DFT results

According to DFT (PBEsol), Zn4SSe2Te (Pmm2) (+1% [100] uniaxial strain) has a mean electron effective mass of 0.10 electron masses.
At the DFT-LDA level, Ge5Si3 (Cm) (-1% uniaxial strain along [010]) shows a theoretical band gap of 0.00 eV.
At the DFT (PBEsol) level, an atomically thin sheet of SbGaSe2Te shows a lattice constant a of 3.914 Å, a mean distance to the nearest neighbour of 2.750 Å and a height between the outermost atoms of 6.572 Å.
According to PET-OMAD-S+D3(BJ) (machine-learned potential), Cu3AgI4 (P-43m) has a formation energy of -0.30 eV per atom.
According to DFT (PBE), Ta3Nb4N7 (I4/mmm) (-2% biaxial strain in the (001) plane) has a strain normal to the (001) plane of 1.480 %.
According to DFT (PBEsol), Zn4SeS3 (P-43m) (at 10 GPa) has a volume of 18.0 Å³ per atom.
According to DFT (PBEsol), AlGaO3 (R3c) has a density of 5.272 g/cm³, a mean distance to the nearest neighbour of 1.885 Å, a lattice constant a of 4.890 Å, a lattice constant c of 13.20 Å and a mean distance from the Ga site to its 6 nearest neighbours of 2.005 Å.
According to SevenNet-0 (machine-learned potential), Li3AsO4 (I4/mmm) (remark: without LO-TO splitting) has a highest zone-center phonon frequency of 720 cm⁻¹. In experiments on Li3AsO4 (Pnma), the highest zone-centre phonon is 888 cm⁻¹ (powder, infrared absorption).